C14H8Hg2I4S6 (P-1): theory against experiment

Volume: calculated: PET-OMat-S+D3(BJ) (machine-learned potential) 17.74 Å³/atom; rVV10 17.89 Å³/atom; r2SCAN+D3(BJ) 18.06 Å³/atom | measured: 17.91 Å³/atom (100 K, diffraction)